| Formula | Symmetry | System | Functional | Remark | net magnetization [μ_B/atom] | experiment |
|---|---|---|---|---|---|---|
| orthorhombic Mn3Ga4 | Immm, orthorhombic | - | DFT (PBEsol) | - | 1.05 | - |
| M-type gadolinium orthotantalate | C2/c, monoclinic | - | DFT (PBEsol) | - | 1.17 | saturation moment per atom = 1.147 μB (powder, saturating magnetisation at 2 K and 9 T) |
| tetragonal PtPd3Ni4 | I4/mmm, tetragonal | biaxial ε∥ = +3%, (001) plane | DFT (PBEsol) | - | 0.53 | - |
| orthorhombic Mn3Pt4Ni4 | Immm, orthorhombic | under biaxial strain of -2.25% in the (001) plane, other dimensions fixed | DFT (PBEsol) | not the ground state | 0.78 | - |
| L21 MnCo2Sn | - | uniaxially strained by +3% along [110], zero transverse strain | DFT (PBEsol) | - | 1.26 | unstrained MnCo2Sn (Fm-3m): saturation moment per atom = 1.27 μB (saturation magnetisation) |
| triclinic C12H14MnN4O14 | P-1, triclinic | pressurized to 1 GPa | LDA+U | - | 0.11 | - |
| CoCrRhSe4 | Cm | spins parallel | HSE06 hybrid DFT | - | 0.58 | - |
| tetragonal C4H12F2CuN20 | P4nc, tetragonal | - | r²SCAN+D3(BJ) | - | 0.03 | - |